1. Nb₅Cu₄Si₄ (I4/m): DFT-LDA volume 13.8 Å3/atom; vs expt.: volume = 14.38 Å³/atom (diffraction)
2. Tl8Ti8W7SeO40F8 (C2): r2SCANh volume 14.7 Å3/atom
3. Pr₂VO₄(AsO₄) (I4̄m2): r²SCAN volume 14.7 Å3/atom
4. W: r²SCAN volume 15.9 Å3/atom; vs expt.: volume = 15.85 Å³/atom (diffraction)
5. PbNi₇Al₁₆O₃₂ (Cm): r2SCAN+U volume 9.7 Å3/atom
6. ordered Hg₀.₅Zn₀.₅S (R3m): r²SCAN volume 22.6 Å3/atom
7. RbCu₂TaTe₄ (Ama2): r²SCAN volume 32.0 Å3/atom
8. Sm2Pd4Ga3 (Cmce): r²SCAN volume 18.2 Å3/atom